According to HSE06, BaBiClO2 [Cmcm] has a computed bandgap of 4.37 eV. As measured, it has a band gap of 3.71 eV (powder, UV-vis diffuse reflectance). At the r2SCAN level, Pt2Si3 [P6_3/mmc] shows a spectral width of the hyperbolic region of 0.00 eV, a CIELAB chroma of 3, a L* of 71, an a* of 3, a CIELAB b* of 2 and a lowest of the three principal plasma energies of 4.94 eV. At the HSE06+D3 level, NaSnP [R3m] shows a ΔHf of -0.35 eV per atom. According to HSE06, R-Nb2O5 [C2/m] has a computed min. direct gap of 4.44 eV. In the lab, Nb2O5 (orthorhombic, Pbam) shows a band gap of 3.5 eV. At the r2SCAN level, Ca8CoCu7Sn8 [P3m1] shows a ΔHf of -0.45 eV per atom. According to r2SCAN, Cu4Se4Ti [P-43m] has a r2SCAN high-frequency relative permittivity of 9.61. At the r2SCAN level, YPdSi3 [I4mm] shows a volume of 17.2 Å³/atom. According to r2SCAN, CaSe2Y [P4/mmm] has a volume of 24.7 Å³/atom. According to r2SCAN+rVV10, AgTe2 [P21/c] (wavelength: 633, thickness: 10) has a mean interband contribution to Im ε between 800 and 2500 nm of 45.8. At the PBEsol, harmonic level, Ag2BaS2 [P-3m1] (element: Ag) shows a PBEsol rms displacement of Ag along one axis at 298 K of 0.144 Å. At the AMSET (r2SCAN's bands fitted to HSE06's, with spin-orbit coupling) level, AgCd2LuSe4 [P3m1] (temperature: 300, bands: hse06, carriers: electrons, doping: 19) shows a μe (AMSET, 300 K, second-best axis) of 198 cm2/V·s, a fraction of electron scattering due to polar phonons in the pure crystal at room temperature of 97 %, an inverse electron lifetime due to polar phonons in the impurity-free crystal at room temperature of 53.5 per ps, a σ (AMSET, ne = 10¹⁹ cm⁻³, T = 300 K) of 503 S/cm and a Seebeck coefficient calculated with AMSET at room temperature and an electron concentration of 10¹⁹ cm⁻³ of -101 uV/K. At the r2SCAN with independent particles and HSE06's gap, where absorption reaches 1 per μm level, F2NbO [C2] (gap: HSE06, wavelength: 589, thickness: 500) (remark: by direct transitions alone, 0.09 eV above the indirect gap) shows a photon energy at α = 1 × 10⁴ cm⁻¹ of 1.54 eV. According to HSE06+D3, Cd(NH3)I [R-3m] has a volume of 16.4 Å³/atom. According to LDA against the same mixture, Li3(N3)Cl2 [C2/m] (compare: mixture) has a formation energy with respect to competing phases (LDA) of 21 meV per atom. At the optB86b-vdW level, ScTe3Y [R3m] shows a computed bandgap of 0.58 eV. At the PBE, for the best-conducting or the mean polarisation level, ScMgGe [Pnma] (wavelength: 633, thickness: 10) shows a lowest plasmon resonance energy (max-conductivity or avg. polarization) of 14.44 eV.